DFT results

formula	space group	theory	remark	result	experimental value
L21 MnCo2Al	-	LDA	-	ΔEf -0.33 eV per atom	MnCo2Al (alloy, Pm-3m): formation enthalpy -110.4 kJ/mol (298 K, high-temperature direct synthesis calorimetry)
Si4GeSn3	Amm2	HISS+SOC	-	calculated band gap Eg 0.37 eV	-
MgAu2SnTe4	I-4	r²SCAN	without LO-TO splitting	top zone-centre optical mode 245 1/cm	-
rhombohedral Br1 Na2 O6 Sc1	R-3	rVV10	-	elastic stiffness c13 66.63 GPa; elastic stiffness c33 192.8 GPa; elastic stiffness c44 63.57 GPa; Voigt-Reuss-Hill Poisson ratio ν_VRH 0.254; aggregate compressional wave velocity VP 7.242 km/s; polycrystalline transverse sound velocity 4.157 km/s	-
orthorhombic Al2 Co1 Y1	Cmcm	LAK	doubtful: it includes the strain energy of another functional's geometry	ΔEf -0.42 eV per atom	-
rhombohedral H2 Hf1 Se1	R-3m	r2SCAN+rVV10	-	volume 12.7 Å³ per atom	-
tetragonal Ga5 Ir1 Sc1	P4/mmm	WC	-	ΔEf -0.54 eV per atom	-
Ba2SrIn2	P-3m1	PBEsol	-	bulk elastic modulus 18 GPa	-